PBE0 run on orthorhombic SrBi2Nb2O9 (remark: without LO-TO splitting) finished: highest zone-center phonon frequency = 906 cm⁻¹
revTPSS run on wurtzite AlN in P63mc (remark: without LO-TO splitting) finished: highest zone-center phonon frequency = 715 cm⁻¹ [measured: AlN (F-43m): highest zone-centre phonon = 646 cm⁻¹ (film, infrared spectroscopic ellipsometry)]
vdW-DF-cx run on diamond-cubic Ge in Fd-3m, no. 227 (remark: without LO-TO splitting) finished: highest zone-center phonon frequency = 286 cm⁻¹ [measured: highest zone-centre phonon = 300 cm⁻¹ (at room temperature, by Raman spectroscopy, on intrinsic Ge)]
r²SCAN+D4 run on Na2IrO3 in C2/m (remark: without LO-TO splitting) finished: highest zone-center phonon frequency = 578 cm⁻¹
PBEsol, harmonic, on the crystal relaxed again in that run on Cu2CoSnS4 in I-42m, no. 121 (remark: without LO-TO splitting) finished: highest zone-center phonon frequency = 336 cm⁻¹
r2SCAN run on γ-CuBr in F-43m, no. 216 (remark: without LO-TO splitting) finished: highest zone-center phonon frequency = 132 cm⁻¹ [measured: highest zone-centre phonon = 138 cm⁻¹ (single crystal, 80 K, Raman)]
rVV10 run on Li3NiCoMnO6 in C2 (remark: without LO-TO splitting) finished: highest zone-center phonon frequency = 566 cm⁻¹
PBE+D3 run on MnWO4 in P2/c, no. 13 (remark: D3 may have made this false; without LO-TO splitting) finished: highest zone-center phonon frequency = 787 cm⁻¹ [measured: highest zone-centre phonon = 885 cm⁻¹ (wolframite, highest Raman-active mode (Ag); infrared modes not listed, Raman spectroscopy)]
r²SCAN+D3 run on alpha-Cr2O3 (remark: without LO-TO splitting) finished: highest zone-center phonon frequency = 679 cm⁻¹
rVV10 run on CoTiO3 in R-3, no. 148 (remark: without LO-TO splitting) finished: highest zone-center phonon frequency = 636 cm⁻¹ [measured: highest zone-centre phonon = 693 cm⁻¹ (ilmenite, single crystal, 300 K, polarized Raman scattering)]
LAK run on LiF in Fm-3m, no. 225 (remark: without LO-TO splitting) finished: highest zone-center phonon frequency = 327 cm⁻¹ [measured: highest zone-centre phonon = 305.2 cm⁻¹]
r²SCAN+D3 run on CaF2 in Fm-3m, no. 225 (remark: without LO-TO splitting) finished: highest zone-center phonon frequency = 333 cm⁻¹ [measured: highest zone-centre phonon = 320 cm⁻¹ (fluorite, Raman spectroscopy)]